First-principles data

Crystal	Symmetry	Case	Method	Remark	Result	experiment
PtMnZr	P4/nmm, No. 129	-	PBEsol	not the ground state	V/N 16.7 Å3/atom	-
Sn2Ru	I4/mcm, No. 140	+1.6% biaxial (100) strain at constant perpendicular cell length	PBEsol	without LO-TO splitting	ω_max(Γ) 217 1/cm	-
TiSc2Mg	P4/mmm, No. 123	-	r2SCAN	-	crystal density 3.046 g/cc; mean NN distance 3.063 angstrom; lattice parameter a 3.211 angstrom; lattice parameter c 8.569 angstrom; mean distance d_avg of the 12 nearest atoms from the Ti site 3.080 angstrom	-
CuCo3Ta2	R-3m, No. 166	sheared by +2.25% between the [0001] and [1-100] axes	WC	-	calculated band gap 0.00 eV	-
SnNi2La2	Immm, No. 71	-	r2SCAN	-	V/N 22.3 Å3/atom	-
H	Pa-3, No. 205	-	RS-DDH	doubtful: the pseudopotential, basis or grid may have caused an error	calculated band gap 14.79 eV	H2 (P63/mmc): band gap 14.5 eV (vacuum-ultraviolet absorption)
beta-HfMo2O8	C2/c	-1.5% uniaxial strain along [100]	HSE06	-	maximum first-shell bond length around molybdenum 2.012 angstrom; strain averaged over the two transverse directions 0.831 %	-
Sc6P3TeSe2	C2/m, No. 12	-	vdW-DF3-opt1	-	mean density of states in a window of roughly ±0.4 eV centred on EF 0.408 states/eV per atom	-
Zn2Cd3Te5	Imm2, No. 44	-	Stillinger-Weber (force field)	-	Hill shear modulus 20.75 GPa; aggregate Young's modulus Y (VRH) 54.35 GPa; VRH Poisson's ratio 0.310; speed of sound (longitudinal, polycrystalline) 3.600 km s⁻¹; transverse elastic wave velocity in the polycrystal 1.890 km s⁻¹; Debye temperature (elastic) 199.0 K	-
BaSrCa2Li	P4/mmm	on the lattice of BaSrCa2Cu	PBEsol+D3(BJ)	-	mean density of states in a window of roughly ±0.2 eV centred on EF 1.463 states/eV per atom	-
Au4CaSr3P4	C2/m, No. 12	-	HSE06	-	formation energy -0.96 eV atom⁻¹	-
Cu3Sc3SiSe8	P-4	-	PBEsol	-	V/N 23.8 Å3/atom	-
AgNi2Pt3	P4/mmm, No. 123	-	PBEsol+SOC	-	magnetic moment 0.31 Bohr magnetons per atom	-
RhRuZrAg	F-43m, No. 216	-	rSCAN	-	mean density of states in a window of roughly ±0.2 eV centred on EF 1.060 states/eV per atom; avg. Fermi velocity vF 2.703 10⁵ m/s	-
SnAuCd	F-43m, No. 216	-	LDA	-	V/N 22.2 Å3/atom	-
AuAgBa2Sb2	Pc, No. 7	uniaxial [100] strain of -0.5%	PBEsol	-	min. optical phonon freq. at Γ (imag. as negative) 44.48 1/cm	-